Simulation summary

## rhombohedral SnMgSTe (R3m), V(Te)⁰ center, 28-atom cell, from the pure elements
r2SCAN+rVV10 results
defect formation enthalpy ΔHf: 1.71 eV

## tetragonal Hf3TiC2N2 (P4mm), Se(N) center (next to 2 Hf and 4 Ti), 1 in 8
DFT (PBE) results
cell length a: 3.246 Å
lattice parameter c: 9.248 Å
average nearest-neighbor distance at the 6-coordinate dopant site: 2.522 Å
relative variation of the volume per atom: 3.964 %

## (11-20)-oriented trigonal PtNiCuAl2 surface (P3m1), 8.1 Å film
revPBE results
electronic density of states near the Fermi level (within about 0.2 eV): 0.534 states/eV per atom

## OsRuAs4 (P2/m), neutral As vacancy (next to 1 As, 2 Os and 1 Ru), 24-atom cell
SCAN results
remark: doubtful: the moment doesn't fit the electron count, so bands are partly filled on this k-mesh
total spin magnetic moment of the cell: 0.668 μ_B
highest spin moment of any atom: 0.109 μ_B

## trigonal InGaSSe (P3m1), 2D form, 2 layers
PBE+D3(BJ) results
conduction-band effective mass: 0.17 mₑ

## trigonal InGaSeTe (P3m1), 2D form, 3 layers
HSE06 hybrid DFT results
calculated smallest valence-to-conduction band gap at the same k-point: 1.200 eV

## (010)-oriented orthorhombic TiIrO4 surface (Cmmm), 13.1 Å film
DFT (PBE) results
electronic density of states near the Fermi level (within about 0.2 eV): 0.500 states/eV per atom

## cubic CaScPt4 (F-43m), Pt(Sc)⁰ center, 24-atom cell
DFT (PBEsol) results
electronic density of states near the Fermi level (within about 0.4 eV): 0.664 states/eV per atom

## NiO (R-3m), neutral Ni vacancy, 28-atom cell, Ni-rich
DFT (PBE) results
remark: doubtful
defect formation enthalpy ΔHf: 0.26 eV

## orthorhombic ZrPtSi2 (Pmma)
WC results
calculated E_gap: 0.00 eV

## trigonal ordered Mg0.25Zn0.75O (P3m1)
HSE06@PBE results
calculated E_gap: 3.00 eV
experiment: Mg0.25Zn0.75O (alloy, wurtzite, P63mc): band gap 3.8 eV (film, 300 K, optical absorption)

## tetragonal ZrTa5Au2 (P-4m2)
DFT (PBEsol) results
atomic volume: 17.8 Å^3/atom